DFT results

We ran HSE06 on Cs$_2$WO$_4$ (cesium tungstate) (C2/m) and found that its calculated min. direct gap is 6.29 eV, its crystal density is 5.06 g/cc and its formation energy with respect to competing phases is -174 meV per atom. We ran HSE06 on SrSn2P2 (R-3m) and found that its calculated min. direct gap is 0.21 eV. We ran HSE06 on Tm(OH)3 (P1) (remark: 4f levels left out) and found that its calculated min. direct gap is 6.70 eV. When Sr$_2$Pb (Fm$\bar{3}$m) is calculated with r²SCAN+rVV10, the calculated min. direct gap is 0.67 eV. We ran HSE06 on Zn$_2$Al$_2$TaN$_5$ (Cc) and found that its calculated min. direct gap is 4.35 eV. We ran HSE06 on Pb2SiO3(TeO3) (Pmc21) and found that its calculated min. direct gap is 4.15 eV. When CaSb$_2$O$_4$ (C2/m) is calculated with HSE06, the calculated min. direct gap is 4.02 eV. When Rb$_2$MgNiBr$_6$ (P4/mmm) is calculated with r²SCAN+rVV10, the calculated min. direct gap is 1.48 eV. We ran HSE06 on Rb$_2$Al$_2$H$_3$ (C2/m) and found that its calculated min. direct gap is 1.04 eV. We ran r²SCAN+U+rVV10 on CdI2-type cobalt(II) iodide and found that its calculated min. direct gap is 2.02 eV. When Li$_3$CuS$_2$ (P3m1) is calculated with HSE06, the calculated min. direct gap is 2.46 eV. We ran r²SCANh on ZnGa$_2$GeN$_4$ (I$\bar{4}$2m) and found that its calculated min. direct gap is 2.89 eV, its crystal density is 6.15 g/cc and its formation energy with respect to competing phases is 8 meV per atom. In the lab, ZnGa2GeN4 (alloy, P63mc) shows a band gap of 3.02 eV. When Cs$_2$AsF$_5$ (I4mm) is calculated with HSE06, the calculated min. direct gap is 6.19 eV. We ran HSE06 on Nb$_3$Sb$_2$Te$_5$ (I$\bar{4}$3m) and found that its calculated min. direct gap is 1.50 eV. When Na$_3$Mn$_3$BiP$_2$ (C2/m) is calculated with r²SCAN+rVV10, the calculated min. direct gap is 0.97 eV. We ran HSE06 on Li$_5$SeS$_2$ (P3m1) and found that its calculated min. direct gap is 1.94 eV. When K$_2$MnO$_2$ (Ibam) is calculated with r2SCAN, the calculated min. direct gap is 1.40 eV. We ran r²SCANh on TiAuGa (F$\bar{4}$3m) and found that its calculated min. direct gap is 1.57 eV and its crystal density is 9.51 g/cc. We ran r²SCAN+U on CrF$_4$ (chromium tetrafluoride) (P2$_1$/c) and found that its calculated min. direct gap is 0.99 eV. When Tl$_4$Ca$_3$Mn$_2$S$_7$ (P$\bar{3}$m1) is calculated with r2SCAN, the calculated min. direct gap is 0.97 eV. We ran HSE06 on Na$_2$H$_2$F$_3$(HF$_2$) (Amm2) and found that its calculated min. direct gap is 9.13 eV and its crystal density is 2.03 g/cc. When KAg$_3$O$_2$ (R$\bar{3}$m) is calculated with r2SCAN, the calculated min. direct gap is 1.53 eV. When MnF2 (Fd-3m) is calculated with r2SCAN, the calculated min. direct gap is 3.73 eV. Experimentally, MnF2 (rutile, P42/mnm) has a band gap of 9.0 eV. We ran HSE06 on LiCuS (P1) and found that its calculated min. direct gap is 2.24 eV, its crystal density is 3.68 g/cc and its formation energy with respect to competing phases is 15 meV per atom. When Cs$_2$NaTaTe$_4$ (C2) is calculated with HSE06, the calculated min. direct gap is 2.19 eV. When Ba$_2$CoO$_4$ (P2$_1$/c) is calculated with PBE0, the calculated min. direct gap is 3.90 eV and the crystal density is 5.54 g/cc. When Al$_2$CrTe$_4$ (I4/m) is calculated with HSE06, the calculated min. direct gap is 2.41 eV. We ran HSE06 on Na2PbI4 (Cmmm) and found that its calculated min. direct gap is 3.74 eV. We ran r²SCAN+rVV10 on Li5BiS4 (R-3m) and found that its calculated min. direct gap is 1.73 eV. We ran HSE06 on Pb2Bi4Sb2Te11 (R-3m) and found that its calculated min. direct gap is 0.74 eV. We ran r2SCAN on Cs$_4$CoO$_2$Te (Cmmm) and found that its calculated min. direct gap is 0.75 eV. When CsAg$_3$S$_2$ (P$\bar{3}$m1) is calculated with HSE06, the calculated min. direct gap is 3.29 eV.